Computed values

ordered W0.5Mo0.5S2 in Cm, #8, freestanding sheet, 1L / DFT (PBE) / ionization energy: 5.83 eV
Si3CGe2 in I-4m2, #119, (1 0 0) slab, H-terminated 3.7 Å slab / DFT (PBE) / ionization energy: 4.38 eV
HfTiO4, (001) film, about 7 Å thick (on the ordered crystal's own axes), with Te for the outermost O / DFT (PBEsol) / ionization energy: 5.15 eV
In2GaSb3 in Imm2, #44, (0 1 0) slab, 13.5 Å thick / PBE+D3 / ionization energy: 4.40 eV
ordered InTe0.5Se0.5 in Cm, #8, freestanding sheet, number of layers: 2 / PBE+D3(BJ) (remark: doubtful) / ionization energy: 5.15 eV
Ga3P2As in P3m1, #156, (11-20) slab, 3.9 Å thick / DFT (PBEsol) / ionization energy: 5.45 eV
Sb2Se2Te, neutral vacant Se site in a sheet, supercell of 35 atoms / DFT (PBEsol) / ionization energy: 4.98 eV
zinc-blende SiGe in F-43m, (110) surface, 13.8 Å film, hydrogen-capped / DFT (PBEsol) / ionization energy: 4.40 eV
tetragonal TlInSe2 in I4/mcm, #140, (1 0 1) slab, 7.8 Å thick / DFT (PBEsol) / ionization energy: 4.96 eV
gamma-InSe, freestanding sheet, number of layers: 3 / MS2 / ionization energy: 5.66 eV
PbMgSeTe in R3m, #160, (11-20) slab, 4.3 Å thick / DFT (r2SCAN) / ionization energy: 5.43 eV
Sb2Se3 in Pnma, #62, freestanding sheet, number of layers: 2 / SCAN / ionization energy: 5.11 eV; vs measured: Sb2Se3 (orthorhombic, Pbnm setting, Pnma): ionisation energy = 5.13 eV ((100) face, XPS valence band edge and secondary electron cut-off)
diamond cubic Si in Fd-3m, (111) surface, 12.6 Å film, hydrogen-capped / DFT (PBE) / ionization energy: 4.79 eV
MgO, (0 0 1) slab, 4.2 Å thick / DFT (r2SCAN) / ionization energy: 5.48 eV; vs measured: MgO (Fm-3m): ionisation energy = 6.7 eV (MIES)
beta-Ga2O3 in C2/m, (100) surface, 6.1 Å film / revPBE+D3(BJ) / ionization energy: 7.03 eV
Sc2GaN3 in Immm, #71, (0 1 0) slab, 4.5 Å thick / DFT (PBEsol) / ionization energy: 4.00 eV
wurtzite CdO in P63mc, (10-10) surface, 6.3 Å film / PBE+D3(BJ) / ionization energy: 5.89 eV
Al2O3, thin (100)-oriented layer, ≈12-Å-thick layer / DFT (PBEsol) / ionization energy: 6.97 eV
AlBN2 in Pmc21, (010) surface, 10.1 Å film / vdW-DF / ionization energy: 5.25 eV
orthorhombic CsPbBr3 in Pnma, #62, (0 1 0) slab, 9.1 Å thick / hybrid DFT (HSE06) / ionization energy: 6.50 eV; vs measured: CsPbBr3 (perovskite, Pnma): ionisation energy = 5.5 eV (film, ultraviolet photoelectron spectroscopy)
GeTe, freestanding sheet / DFT (PBE) / ionization energy: 4.23 eV
Cr2SOBr2, freestanding sheet / DFT (r2SCAN) (remark: doubtful) / ionization energy: 6.35 eV
ordered Cd0.6Hg0.2Zn0.2Te in Cm, #8, (0 1 0) slab, 6.8 Å thick / DFT (PBEsol) / ionization energy: 5.16 eV
Al4GeO8 in C2/m, #12, (0 0 1) slab, 15.2 Å thick / DFT (PBE) / ionization energy: 6.58 eV